Calculated properties

* ruthenium monosilicide (RuSi) (space group P213), cell parameters taken from CoSi: PET-OMat-S (machine-learned potential) longitudinal speed of sound in a polycrystal 8.723 km/s, transverse speed of sound in a polycrystal 4.248 km/s, elastic Debye temperature 641.7 K
* Co3RhAl4 (space group Im-3m): PET-OMat-S (machine-learned potential) longitudinal speed of sound in a polycrystal 6.717 km/s, transverse speed of sound in a polycrystal 3.723 km/s, elastic Debye temperature 537.0 K
* Lu2ZnS4 (space group Fd-3m): MACE-MPA-0 (machine-learned potential) longitudinal speed of sound in a polycrystal 4.380 km/s, transverse speed of sound in a polycrystal 2.296 km/s, elastic Debye temperature 269.9 K
* CsCl-type ZrRu: PET-OMAD-S (machine-learned potential) longitudinal speed of sound in a polycrystal 5.500 km/s, transverse speed of sound in a polycrystal 2.854 km/s, elastic Debye temperature 371.0 K
* fcc titanium: GFN1-xTB (tight binding) longitudinal speed of sound in a polycrystal 7.366 km/s, transverse speed of sound in a polycrystal 3.768 km/s, elastic Debye temperature 476.7 K [measured: Ti (P63/mmc): transverse speed of sound 3.12 km/s (commercially pure); Ti (hcp, P63/mmc): longitudinal speed of sound 6021 m/s (polycrystal); Ti (phase not stated): Debye temperature 420 K (calorimetric, from low-temperature heat capacity)]
* In2PAs (space group P-4m2): DFT (PBE) (remark: doubtful: the k-mesh, or the interpolation on it, may be too coarse) longitudinal speed of sound in a polycrystal 4.136 km/s, transverse speed of sound in a polycrystal 2.175 km/s, elastic Debye temperature 238.3 K
* zinc-blende ZnO: PET-MAD-S 1.6+D3(BJ) (machine-learned potential) longitudinal speed of sound in a polycrystal 5.894 km/s, transverse speed of sound in a polycrystal 2.573 km/s, elastic Debye temperature 381.4 K [measured: ZnO (P63mc): longitudinal speed of sound 6350 m/s, transverse speed of sound 2.86 km/s (298 K), Debye temperature 415 K]
* L12 TaCo3 (space group Pm-3m): PET-OMat-S (machine-learned potential) longitudinal speed of sound in a polycrystal 5.581 km/s, transverse speed of sound in a polycrystal 3.113 km/s, elastic Debye temperature 450.5 K
* Sc3YN (space group Pm-3m): MACE-MPA-0 (machine-learned potential) longitudinal speed of sound in a polycrystal 5.298 km/s, transverse speed of sound in a polycrystal 3.027 km/s, elastic Debye temperature 370.0 K
* Co2PtNi (space group P4/mmm): DFT (PBEsol) longitudinal speed of sound in a polycrystal 5.540 km/s, transverse speed of sound in a polycrystal 3.048 km/s, elastic Debye temperature 445.5 K
* cobalt monosilicide (CoSi) (space group P213), cell parameters taken from RhSi: PET-OMat-S (machine-learned potential) longitudinal speed of sound in a polycrystal 4.278 km/s, transverse speed of sound in a polycrystal 2.976 km/s, elastic Debye temperature 408.2 K [measured: unstrained CoSi (P213): Debye temperature 625 K (single crystal, from elastic constants, from measured low-temperature elastic constants)]
* SrCaZr2O6 (space group Fm-3m): MACE-MPA-0 (machine-learned potential) longitudinal speed of sound in a polycrystal 7.670 km/s, transverse speed of sound in a polycrystal 4.276 km/s, elastic Debye temperature 580.0 K
* β-nickel monoaluminide: SevenNet-l3i5 (machine-learned potential) longitudinal speed of sound in a polycrystal 6.139 km/s, transverse speed of sound in a polycrystal 2.765 km/s, elastic Debye temperature 405.2 K
* cubic CaRuO3 (space group Pm-3m): SevenNet-0 (machine-learned potential) longitudinal speed of sound in a polycrystal 6.636 km/s, transverse speed of sound in a polycrystal 2.817 km/s, elastic Debye temperature 412.1 K [measured: CaRuO3 (orthorhombic distorted perovskite, Pnma): Debye temperature 370 K (ceramic, calorimetric, from T^3 term, 3-10 K, thermal-relaxation calorimetry)]
* Al (space group Fm-3m): DFT (PBEsol) longitudinal speed of sound in a polycrystal 6.850 km/s, transverse speed of sound in a polycrystal 3.563 km/s, elastic Debye temperature 468.7 K [measured: longitudinal speed of sound 6.42 km/s (approximate), transverse speed of sound 3.13 km/s (fcc, resonant ultrasound spectroscopy), Debye temperature 420 K (fcc, approximate)]
* Ga2Al2P3Sb (space group Pm): DFT-LDA longitudinal speed of sound in a polycrystal 6.005 km/s, transverse speed of sound in a polycrystal 3.448 km/s, elastic Debye temperature 409.0 K
* GaAlAsP (space group I212121): DFT (PBEsol) longitudinal speed of sound in a polycrystal 5.941 km/s, transverse speed of sound in a polycrystal 3.391 km/s, elastic Debye temperature 403.5 K
* cubic BaSnO3 (space group Pm-3m): optB88-vdW longitudinal speed of sound in a polycrystal 5.930 km/s, transverse speed of sound in a polycrystal 3.675 km/s, elastic Debye temperature 490.5 K [measured: longitudinal speed of sound 6.37 km/s (at 95% of full density, at room temperature, by ultrasonic pulse-echo, on a polycrystal), transverse speed of sound 3814 m/s (cubic, ceramic, about 95% dense, ultrasonic pulse-echo), Debye temperature 522 K (cubic, ceramic, from elastic constants)]
* zinc-blende HgSe (space group F-43m): DFT (PBE) longitudinal speed of sound in a polycrystal 2.855 km/s, transverse speed of sound in a polycrystal 1.352 km/s, elastic Debye temperature 144.5 K [measured: Debye temperature 151 K (zincblende, from elastic constants, low-temperature limit)]
* LiMgNdHg (space group F-43m): PET-OMat-S (machine-learned potential) (remark: not the ground state) longitudinal speed of sound in a polycrystal 2.834 km/s, transverse speed of sound in a polycrystal 1.219 km/s, elastic Debye temperature 141.6 K
* K2TaNbO6 (space group Fm-3m): MACE-MPA-0 (machine-learned potential) longitudinal speed of sound in a polycrystal 7.421 km/s, transverse speed of sound in a polycrystal 4.367 km/s, elastic Debye temperature 609.4 K
* zinc-blende aluminium arsenide (space group F-43m): r2SCAN meta-GGA longitudinal speed of sound in a polycrystal 6.061 km/s, transverse speed of sound in a polycrystal 3.471 km/s, elastic Debye temperature 404.5 K [measured: longitudinal speed of sound 5.7 km/s (approximate, derived from GaAs/AlAs superlattice line frequencies with elastic model, along growth axis, Raman folded acoustic phonons), Debye temperature 416 K (single crystal)]
* diamond-cubic germanium (space group Fd-3m): DFT-LDA longitudinal speed of sound in a polycrystal 5.061 km/s, transverse speed of sound in a polycrystal 3.026 km/s, elastic Debye temperature 352.5 K [measured: longitudinal speed of sound 5.18 km/s (293 K), transverse speed of sound 3.1 km/s (293 K), Debye temperature 374 K]
* double perovskite Cs2AgAsBr6: PET-OMat-S (machine-learned potential) longitudinal speed of sound in a polycrystal 2.784 km/s, transverse speed of sound in a polycrystal 1.374 km/s, elastic Debye temperature 141.4 K
* TaTi3C4 (space group Pm-3m): SevenNet-0 (machine-learned potential) longitudinal speed of sound in a polycrystal 7.904 km/s, transverse speed of sound in a polycrystal 4.393 km/s, elastic Debye temperature 665.8 K
* C15 NaPt2: PET-OMat-S (machine-learned potential) longitudinal speed of sound in a polycrystal 3.923 km/s, transverse speed of sound in a polycrystal 2.101 km/s, elastic Debye temperature 265.8 K
* RuSe2 (space group Pa-3): PET-OMat-S (machine-learned potential) longitudinal speed of sound in a polycrystal 5.658 km/s, transverse speed of sound in a polycrystal 3.297 km/s, elastic Debye temperature 415.7 K
* MnCrTi2 (space group Fm-3m): MACE-MPA-0 (machine-learned potential) longitudinal speed of sound in a polycrystal 6.013 km/s, transverse speed of sound in a polycrystal 3.084 km/s, elastic Debye temperature 432.6 K
* TiNbCo4 (space group F-43m): MACE-MPA-0 (machine-learned potential) longitudinal speed of sound in a polycrystal 5.960 km/s, transverse speed of sound in a polycrystal 2.854 km/s, elastic Debye temperature 409.9 K
* LiPbH3 (space group Pm-3m), on the lattice of LiBaH3: DFT-LDA longitudinal speed of sound in a polycrystal 3.169 km/s, transverse speed of sound in a polycrystal 2.004 km/s, elastic Debye temperature 287.8 K
* strontium zirconium trioxide (SrZrO3) (space group Pm-3m), under 12 GPa pressure: SevenNet-l3i5 (machine-learned potential) longitudinal speed of sound in a polycrystal 7.759 km/s, transverse speed of sound in a polycrystal 4.206 km/s, elastic Debye temperature 582.3 K
* MnFePt6 (space group Fm-3m): SevenNet-l3i5 (machine-learned potential) longitudinal speed of sound in a polycrystal 4.546 km/s, transverse speed of sound in a polycrystal 2.271 km/s, elastic Debye temperature 307.1 K